First-principles data

crystal  space group  functional  result  lab value
SrVHO2  P4/mmm, no. 123  r2SCAN  highest spin moment in any atom-centred sphere 1.26 μB  ordered moment = 1.56 μB (for V)
thallium protactinium chloride TlPaCl5  C2/c, no. 15  r²SCAN+rVV10  volume 30.4 Å³/atom  -
Ra2HgF8  Immm  r2SCAN  Ra 6d projected DOS at the Fermi level (states/eV per Ra atom) 0.013; Hg 5d projected DOS at the Fermi level (states/eV per Hg atom) 1.38; F 2p projected DOS at the Fermi level (states/eV per F atom) 0.61  -
NbHTeS  R3m, no. 160  r²SCAN+rVV10  theoretical band gap 1.29 eV  -
thallium chromium uranium sulfide Tl2CrU2S6  C2/m, no. 12  r²SCAN+rVV10  size of the spin moment per chromium atom with spin-orbit interaction included 3.02 μB; size of the spin moment per uranium atom with spin-orbit interaction included 1.99 μB; total spin mag. moment incl. SO coupling 7.74 μB per formula unit  -
vanadium tungsten silicide V5W5Si6  Cm, no. 8  r2SCAN  ρλ along the worst axis 23.3 ×10⁻¹⁶ Ω m²  -
intermetallic Hf2Ni2InBi  I-42d, no. 122  r2SCAN  closest Hf–Ni contact distance 2.62 angstrom; closest Ni–Bi contact distance 2.66 angstrom; closest Ni–In contact distance 2.66 angstrom  -
intermetallic Ba3InBi  C2/m, no. 12  r²SCAN+rVV10  bismuth 6s occupation number per atom 1.9; occupied Bi 6s band center relative to the Fermi level -10.12 eV; bismuth 6p occupation number per atom 4.8; occupied Bi 6p band center relative to the Fermi level -1.66 eV  -
HfTa2N4  Cmcm  r2SCAN  Ta NQCC (absolute value) 228 MHz; highest NQR transition frequency for Ta 48.9 MHz  -
intermetallic Cu6GaSn  Pmm2, no. 25  r2SCAN  Cu 3d projected DOS at the Fermi level (states/eV per Cu atom) 0.10; Ga 4s projected DOS at the Fermi level (states/eV per Ga atom) 0.084; Ga 4p projected DOS at the Fermi level (states/eV per Ga atom) 0.44; Sn 5s projected DOS at the Fermi level (states/eV per Sn atom) 0.082; Sn 5p projected DOS at the Fermi level (states/eV per Sn atom) 0.43  -
Ni6SiTe2  I4mm, no. 107  r2SCAN  Ni 3d projected DOS at the Fermi level (states/eV per Ni atom) 0.58; Si 3p projected DOS at the Fermi level (states/eV per Si atom) 0.28; Te 5s projected DOS at the Fermi level (states/eV per Te atom) 0.021; Te 5p projected DOS at the Fermi level (states/eV per Te atom) 0.41  -
barium copper ruthenium fluoride BaCuRuF7  Cc, no. 9  r2SCAN  m(Cu) 0.72 μB; m(Ru) 0.66 μB  -